Simulation summary

* GeSi4 (space group I-4m2): DFT (PBEsol) calculated Eg^dir 0.390 eV
* RbAg2RhF6 (space group R-3): SCAN+rVV10 calculated Eg^dir 2.240 eV
* LaWN3 (space group Pm): EV93 (remark: doubtful: the gap is so narrow that the bands may be crossed or inverted) calculated Eg^dir 0.703 eV; vs measured: LaWN3 (R3c): smallest direct gap 2.2 eV (powder)
* BaB2HfO6 (space group R-3), +1% uniaxial strain along [11-20]: HSE06 hybrid DFT calculated Eg^dir 6.611 eV, strain energy 0.718 meV per atom, applied uniaxial stress (σ > 0 for tension) 1.797 GPa
* OsRuFe2P8 (space group C2/m), +2% uniaxial strain along [001], other dimensions held: TASK calculated Eg^dir 0.692 eV
* ScInN2 (space group C2/m): r2SCAN meta-GGA calculated Eg^dir 1.852 eV
* Ga3PAs2 (space group P3m1), [0001] axis strained uniaxially by +1.5%: RS-DDH calculated Eg^dir 1.234 eV
* ZrSiC2 (space group P3m1), (0001) plane strained biaxially by -1.2%: GW (G0W0 from r²SCAN) calculated Eg^dir 0.989 eV
* ZnGa2SiN4 (space group I-42m), on the lattice of ZnIn2SiN4: r2SCAN meta-GGA calculated Eg^dir 1.875 eV
* MgAg2SiSSe3 (space group Cm): M06-2X calculated Eg^dir 4.310 eV
* N (space group Cmcm): HSE06+D3 calculated Eg^dir 9.579 eV; vs measured: N2 (Pa-3): optical gap 8.5 eV (film, 6 K, VUV absorption)
* β-Mg2V2O7: HSE06 hybrid DFT calculated Eg^dir 4.340 eV
* B4PSb3 (space group R3m): r2SCAN meta-GGA calculated Eg^dir 0.892 eV
* SrTiF6 (space group R-3m): r2SCAN meta-GGA calculated Eg^dir 5.031 eV
* Cd2ZnSeTe2 (space group I-4m2), +2.4% shear strain between [001] and [100]: B1WC (remark: doubtful: the k-mesh, or the interpolation on it, may be too coarse) calculated Eg^dir 1.356 eV
* wurtzite ZnS: mTASK calculated Eg^dir 4.227 eV; vs measured: band gap 3.91 eV (2H, 2 K, gap at Gamma)